{"formula": "HfZrTiN3", "sg": "Imm2", "xc": "PET-MAD-S 1.6 (machine-learned potential)", "volume [Å³/atom]": 11.2}
{"formula": "TiSiO4", "sg": "C2", "xc": "rigid-ion Morse (force field)", "volume [Å³/atom]": 20.0}
{"formula": "Bi4SSe5", "sg": "C2/m", "xc": "DFT (LDA)", "volume [Å³/atom]": 26.8}
{"formula": "Pt2GeSi", "sg": "Pmma", "xc": "DFT-PBEsol", "volume [Å³/atom]": 15.1}
{"formula": "ferroelectric LiTaO3", "xc": "vdW-DF2", "volume [Å³/atom]": 11.3, "expt.": "volume = 10.56 Å³/atom (diffraction)"}
{"formula": "Mo2S3Se", "sg": "P21/m", "xc": "DFT (LDA)", "volume [Å³/atom]": 17.8}
{"formula": "rock-salt CaTe", "xc": "DFT-PBE", "volume [Å³/atom]": 32.7, "expt.": "volume = 31.93 Å³/atom (diffraction)"}
{"formula": "Al2PAs", "sg": "R3m", "xc": "r2SCAN+rVV10", "volume [Å³/atom]": 21.6}
{"formula": "perovskite NaMgF3", "sg": "Pnma", "xc": "r2SCAN+rVV10", "volume [Å³/atom]": 11.0, "expt.": "volume = 11.28 Å³/atom (diffraction)"}
{"formula": "CsTlTiF6", "sg": "P3m1", "xc": "PET-MAD-S 1.6 (machine-learned potential)", "volume [Å³/atom]": 17.2}
{"formula": "SnS2", "sg": "Fd-3m", "xc": "PET-OMAD-S (machine-learned potential)", "volume [Å³/atom]": 22.9}
{"formula": "Ga4Al2AsP5", "sg": "P1", "xc": "PBEsol+D3", "volume [Å³/atom]": 20.7}
{"formula": "D019 Ti3Ga", "sg": "P63/mmc", "xc": "DFT-PBEsol", "volume [Å³/atom]": 15.8, "expt.": "volume = 16.54 Å³/atom (diffraction)"}
{"formula": "In2Al2P3As", "sg": "Pmm2", "xc": "DFT-PBE", "volume [Å³/atom]": 24.1}
{"formula": "epsilon-Ti2N", "sg": "P42/mnm", "xc": "RPBE", "volume [Å³/atom]": 12.7, "expt.": "volume = 12.37 Å³/atom (diffraction)"}
{"formula": "WMo", "sg": "Ama2", "xc": "DFT-PBE", "volume [Å³/atom]": 16.3}